DFT results

Within HSE06, CuLa$_{3}$O$_{6}$ (space group P2/m) is found to have a lattice parameter a of 3.964 Å, a unit-cell parameter b of 5.597 Å, a cell parameter along the c axis of 6.849 Å, a ρ of 6.473 g/cm3, a nearest-neighbor distance averaged over all atoms of 2.091 Å and a β (conventional cell) of 103.4 deg. Within PET-OMat-S (machine-learned potential), the (110) surface of Ti3Fe2Ga (space group P4/mmm) (8.2 Å film) is found to have a γ$_{surf}$ of 1.86 J m-2. Within PBEsol, a (0001) slab of MnNi$_{9}$Pt$_{2}$ (approximately 12 Å thick, {111} in cubic notation, with palladium replacing the outermost nickel) is found to have a net spin moment of 0.73 μ_B/atom. Within MACE-MPA-0 (machine-learned potential), Mn$_{2}$Ni$_{2}$Pd$_{2}$Pt (space group Amm2) (remark: not the ground state) is found to have an elastic Debye temperature θ$_{D}$ of 314.8 K. Within HSE06, rock-salt PbSe (space group Fm-3m) is found to have a calculated VBM–CBM gap of 0.79 eV. Experiment gives PbSe (Fm-3m) a band gap of 0.27 eV (powder, diffuse reflectance). The (110) surface of IrCuAl2 (space group Cmme) (8.6 Å film) was studied in r2SCAN, where its density of states within about 0.2 eV of the Fermi energy equals 0.354 states/eV per atom. Within HSEsol+SOC, the (100) surface of CaPt3P (space group I4mm) (8.0 Å film) is found to have a vacuum work function of 3.99 eV. Within SevenNet-l3i5 (machine-learned potential), MnPd$_{6}$V$_{2}$ (space group C2/m) is found to have a volume per atom of 14.6 Å3/atom. Mo substituting for V in A15 V3Sn (space group Pm-3n) (8.33% Mo) was studied in HSE06, where its density of states within about 0.4 eV of the Fermi energy equals 0.748 states/eV per atom. GeSe$_{6}$Sn$_{5}$(010) (space group C2/m) (18.7 Å thin film) was studied in HSE12s (remark: doubtful: it includes the strain energy of another functional's geometry), where its γ$_{surf}$ equals 0.23 J m-2. Within PBEsol, the (100) surface of Co3Pt (space group I4/mmm) (5.4 Å film) is found to have a nearest-neighbor distance averaged over all atoms of 2.496 Å, a geometric slab thickness excluding atomic radii of 3.600 Å and a minimum nearest-neighbour distance of 2.427 Å. Within r2SCAN+D3(BJ)-ATM, the Va$_{Mg}^{0}$ defect (next to 1 S and 3 Te) in ordered Mg$_{0.4}$Cd$_{0.6}$S$_{0.8}$Te$_{0.2}$ (space group R3m) (40 atoms per supercell) (remark: doubtful) is found to have a total spin moment per cell of 0.222 Bohr magnetons and a largest local spin magnetic moment μ$_{spin}$ of 0.053 Bohr magnetons. Within r2SCAN, Ag$_{2}$BaHfSe$_{4}$(100) (space group I222) (10.0 Å thin film) is found to have an electron affinity (EA) of 4.76 eV. InPd (space group C2/m) was studied in PBEsol, where its density of states within about 0.4 eV of the Fermi energy equals 0.367 states/eV per atom. The Cd$_{In}$ defect in BaInMgPt$_{2}$ (space group I-4m2) (1 in every 5 substituted) was studied in r2SCAN, where its density of states within about 0.4 eV of the Fermi energy equals 0.443 states/eV per atom. Within r2SCAN, Ba$_{2}$CaLaTe$_{4}$ (space group P2/m) is found to have a bulk elastic modulus of 39 GPa.